Calculated properties

GGA-PBEsol predicts that Ir2HgGa in Fm-3m has an enthalpy of formation of 0.16 eV per atom.
r2SCAN+D3(BJ) predicts that C14H16Cu2N8S4 in P-1 (at 1 GPa) has a volume of 10.1 Å³ per atom. Measurements on C14H16Cu2N8S4 (P-1) at ambient pressure find a volume of 11.05 Å³/atom (100 K, diffraction).
mBEEF predicts that Sr2PtAl in R3m (+1.2% biaxial strain in the (0001) plane) has an electronic DOS in a window of about ±0.2 eV centered on the Fermi energy of 0.810 states/eV per atom, an average electron speed at the Fermi level of 4.384 10⁵ m/s, a strain energy Es of 2.123 meV per atom and an average of the two in-plane principal stresses (tension taken as positive) of 0.858 GPa.
HSE06@PBE predicts that K3SiF7 in P4/mbm has a computed E_gap of 8.55 eV.
PET-OMAD-S (machine-learned potential) gives Cr3Si-type V3Ge (+1% strain applied along the [110] axis) a strain energy Es of 0.702 meV per atom and a uniaxial stress σ (positive in tension) of 1.747 GPa.
HSE predicts that cadmium diphosphide in R3m (remark: doubtful: it includes the strain energy of another functional's geometry) has an enthalpy of formation of 0.10 eV per atom.
r²SCAN gives Mo3Co3Pt2 in Pmm2 an enthalpy of formation of 0.03 eV per atom.
PET-OMat-S (machine-learned potential) gives LiAgScAlS4 in I-4 an isotropic shear modulus μ (Hill approximation) of 13.72 GPa, a VRH-averaged elastic modulus E of 37.53 GPa, a C11 of 60.23 GPa, a C12 of 42.97 GPa, a C13 of 40.73 GPa and a C33 of 57.56 GPa.
r²SCAN gives Nb5RuGe2 in P-4m2 an enthalpy of formation of -0.42 eV per atom.
HSE gives YZn2SbO6 in R3 (remark: doubtful: it includes the strain energy of another functional's geometry) an enthalpy of formation of -2.09 eV per atom.
GGA-PBEsol predicts that Ga2ScB2N5 in R3m (same cell size and shape as Ga2AlB2N5) has an onset of the high-absorption region (α ≥ 10/μm) of 3.509 eV, a R at 589 nm of 20.67 %, a refractive index at 589 nm of 2.667, an imaginary refractive index (589 nm) of 0.000, a refractive index at 193 nm of 2.530 and an imaginary refractive index (193 nm) of 1.171.
GGA-PBEsol predicts that Pb3Ti2O5F4 in I4/mmm (at 16 gigapascals) has a volume of 11.4 Å³ per atom.
PET-OMat-S (machine-learned potential) predicts that a sheet of lead(II) iodide (under an in-plane biaxial strain of -1%) has a strain energy Es of 0.713 meV per atom and a mean in-plane stress (σxx + σyy)/2 (negative in compression) of -0.185 N/m.
SevenNet-0+D3(BJ) (machine-learned potential) gives C2H9N4O4Bi in Cc a volume of 9.4 Å³ per atom.
GGA-PBEsol gives Zr4FeN2 in Cmcm (spins ferromagnetic) a volume of 14.6 Å³ per atom.
GGA-PBEsol predicts that indium bismuthide in P2/m (P2/m atomic arrangement with 42% mixed pairs) (remark: doubtful) has an E − E(P2/m order, 50% unlike pairs) of 13.60 meV per atom.